First-principles data

iridium monosulfide (IrS) (P42/mmc) by r2SCAN+rVV10 -> formation energy -0.1 eV per atom
Ca5YGe3 (Imm2), (010) surface by r2SCAN -> work function 2.6 eV
LiMg10O9(OH)F2 (R-3m) by r2SCAN+rVV10 -> net magnetic moment 0.0 μB per atom
CsLa8Au2Ge2As5Te2 (P-3m1) by r2SCAN+rVV10 -> shear modulus 27 GPa, Young's modulus 70 GPa
Pt8GaAs (P4/m), (201) surface by r2SCAN+rVV10 -> work function 5.1 eV
Hf2Pt2In (P42/mnm) by r2SCAN -> volume 19 Å³ per atom
Ni2Ga3 (P-3m1) by r2SCAN -> density 7.98 g/cm³, energy above competing phases -36 meV/atom, cohesive energy 3.98 eV/atom, states at Fermi level 0.26 per eV per atom
NaLiCd2Al2F12 (P312) by r2SCAN+rVV10 -> net magnetic moment 0.0 μB per atom
CuNb2O6 (I222) by r2SCAN+U -> volume 12 Å³ per atom [measured: CuNb2O6 (Pbcn): volume = 11.26 Å³/atom (diffraction)]
Sc4TiGe3 (P-31m) by r2SCAN -> largest atomic moment 1.00 μB, magnetisation 0.00 T, size of the spin polarisation at Fermi level 0.00 %, lead of parallel spins over the best other order -4 meV per magnetic atom
RbCaAl3Si5O16 (P3) by r2SCAN+rVV10 -> formation energy -3.1 eV per atom
ScAlSe3 (C2/m) by r2SCAN -> binding energy of a hydrogen-like donor 75.8 meV, orbital radius of a hydrogen-like donor 6.4 Å, static permittivity that screens a point charge 14.2
Li3AgBi4Se8 (R-3m) by r2SCAN+rVV10 -> formation energy -0.7 eV per atom
Cs3InO3 (P21/c) by HSE06 -> calculated band gap 3.6 eV
half-Heusler TiRhSb by r2SCAN -> energy above competing phases -278 meV/atom
Ta4Re4C (P4/mmm) by r2SCAN -> bulk modulus 305 GPa